Calculated properties

Formula & Space group & Case & Theory & Result & experiment \\
\hline
Nb$_2$Se$_3$ & No. 11 & -1.2% uniaxial strain along [100] & GFN1-xTB (tight binding) & average DOS within approximately ±0.2 eV of the Fermi level 0.941 states/eV per atom; E(ε) − E(0) 0.902 meV/atom; uniaxial tensile stress (negative in compression) -1.324 GPa & - \\
W & - & - & AM05 & average DOS within approximately ±0.2 eV of the Fermi level 0.442 states/eV per atom; average Fermi velocity 8.300 10⁵ m/s; Voigt–Reuss–Hill shear modulus 160.5 GPa; Young's modulus (Voigt–Reuss–Hill average) 415.5 GPa; elastic stiffness constant C$_{11}$ 564.4 GPa; elastic stiffness constant C$_{12}$ 223.3 GPa & shear modulus = 150 GPa (approximate), Young's modulus = 410 GPa (bcc, 293 K), C11 = 501 GPa (bcc, single crystal, 298 K), C12 = 198 GPa (cubic, single crystal, 293 K) \\
In$_3$GaSe$_4$ & No. 65 & - & r2SCAN meta-GGA & average DOS within approximately ±0.2 eV of the Fermi level 0.352 states/eV per atom & - \\
Pd$_3$NiGe$_4$ & No. 6 & at 5 GPa & r2SCAN meta-GGA & average DOS within approximately ±0.2 eV of the Fermi level 0.248 states/eV per atom & - \\
Zr$_4$HfN$_5$ & No. 166 & - & WC & average DOS within approximately ±0.2 eV of the Fermi level 0.325 states/eV per atom & - \\
TaRu$_2$Ag & No. 225 & at 5 GPa & DFT (PBEsol) & average DOS within approximately ±0.2 eV of the Fermi level 1.279 states/eV per atom; average Fermi velocity 3.143 10⁵ m/s & - \\
rock-salt NbN & - & at 4.5 GPa & DFT (PBE) & average DOS within approximately ±0.2 eV of the Fermi level 0.487 states/eV per atom; average Fermi velocity 8.308 10⁵ m/s & - \\
Zr$_6$Al$_2$CO & No. 12 & +2.4% biaxial strain in the (001) plane, other dimensions held & DFT (PBEsol) & average DOS within approximately ±0.2 eV of the Fermi level 0.632 states/eV per atom; E(ε) − E(0) 18.70 meV/atom; ⟨σ$_∥$⟩ (tension positive) 6.944 GPa & - \\
FeSi2 & P4/mmm & -0.75% uniaxial strain along [100] & DFT (PBE) & average DOS within approximately ±0.2 eV of the Fermi level 0.373 states/eV per atom; average Fermi velocity 2.348 10⁵ m/s; E(ε) − E(0) 0.693 meV/atom; uniaxial tensile stress (negative in compression) -2.248 GPa & - \\
Ba2CoMoO6 & Fm-3m & at 10 GPa & DFT (PBEsol) & average DOS within approximately ±0.2 eV of the Fermi level 0.423 states/eV per atom; spin polarization near the Fermi level -87.37 %; maximum site-projected spin moment 2.583 Bohr magnetons & Ba2CoMoO6 (Fm-3m) at ambient pressure: ordered moment = 2 μB (for Co, 4 K, neutron diffraction) \\
monoclinic CsSrFe4As4 & C2/m & - & DFT (PBE) & average DOS within approximately ±0.2 eV of the Fermi level 0.760 states/eV per atom; spin polarization near the Fermi level -20.73 %; maximum site-projected spin moment 1.403 Bohr magnetons & - \\
Zr$_2$Ni & No. 140 & at 3 GPa & DFT (PBE) & average DOS within approximately ±0.2 eV of the Fermi level 0.994 states/eV per atom & - \\
CoAu$_2$Cu & No. 12 & - & DFT (PBEsol) & average DOS within approximately ±0.2 eV of the Fermi level 1.013 states/eV per atom; average Fermi velocity 2.699 10⁵ m/s; spin polarization near the Fermi level -71.51 %; maximum site-projected spin moment 1.702 Bohr magnetons & - \\
PtHgIn & No. 156 & - & r2SCAN meta-GGA & average DOS within approximately ±0.2 eV of the Fermi level 0.361 states/eV per atom & - \\
Ba$_2$Hf$_2$Se$_3$Te$_3$ & No. 187 & at 2 GPa & DFT (PBEsol) & average DOS within approximately ±0.2 eV of the Fermi level 0.306 states/eV per atom & - \\
LaHg$_2$ & No. 191 & -3% biaxial strain in the (0001) plane & DFT (PBE) & average DOS within approximately ±0.2 eV of the Fermi level 0.878 states/eV per atom; average Fermi velocity 4.210 10⁵ m/s; E(ε) − E(0) 18.87 meV/atom; ⟨σ$_∥$⟩ (tension positive) -3.765 GPa & - \\
Fe$_2$Co$_2$BC & No. 6 & +1.5% uniaxial strain along [100] & DFT (PBEsol) & average DOS within approximately ±0.2 eV of the Fermi level 0.863 states/eV per atom; spin polarization near the Fermi level -55.17 %; maximum site-projected spin moment 1.689 Bohr magnetons; E(ε) − E(0) 1.058 meV/atom; uniaxial tensile stress (negative in compression) 2.329 GPa & - \\
diamond-cubic Sn & - & -1% biaxial strain in the (111) plane & RPBE & average DOS within approximately ±0.2 eV of the Fermi level 0.038 states/eV per atom & - \\
PdNiSi$_2$ & No. 11 & - & WC & average DOS within approximately ±0.2 eV of the Fermi level 0.326 states/eV per atom & - \\
Ca4Bi2PN & Amm2 & - & LDA+SOC & average DOS within approximately ±0.2 eV of the Fermi level 0.259 states/eV per atom & - \\
NbWMo2 & Fm-3m & - & DFT (PBEsol) & average DOS within approximately ±0.2 eV of the Fermi level 0.477 states/eV per atom; average Fermi velocity 7.306 10⁵ m/s; Voigt–Reuss–Hill shear modulus 121.0 GPa; Young's modulus (Voigt–Reuss–Hill average) 315.7 GPa; elastic stiffness constant C$_{11}$ 481.2 GPa; elastic stiffness constant C$_{12}$ 163.8 GPa & - \\
CoNiGe & No. 156 & - & BLYP & average DOS within approximately ±0.2 eV of the Fermi level 0.780 states/eV per atom; spin polarization near the Fermi level -17.31 %; maximum site-projected spin moment 0.488 Bohr magnetons & - \\
CaCu5-type LaNi5 & P6/mmm & +1.6% biaxial strain in the (0001) plane, other dimensions held & DFT (PBE) & average DOS within approximately ±0.2 eV of the Fermi level 0.999 states/eV per atom; spin polarization near the Fermi level -31.49 %; maximum site-projected spin moment 0.332 Bohr magnetons & - \\
Ta$_3$Ru$_2$ & No. 123 & +1% biaxial strain in the (100) plane & DFT (PBE) & average DOS within approximately ±0.2 eV of the Fermi level 0.957 states/eV per atom & - \\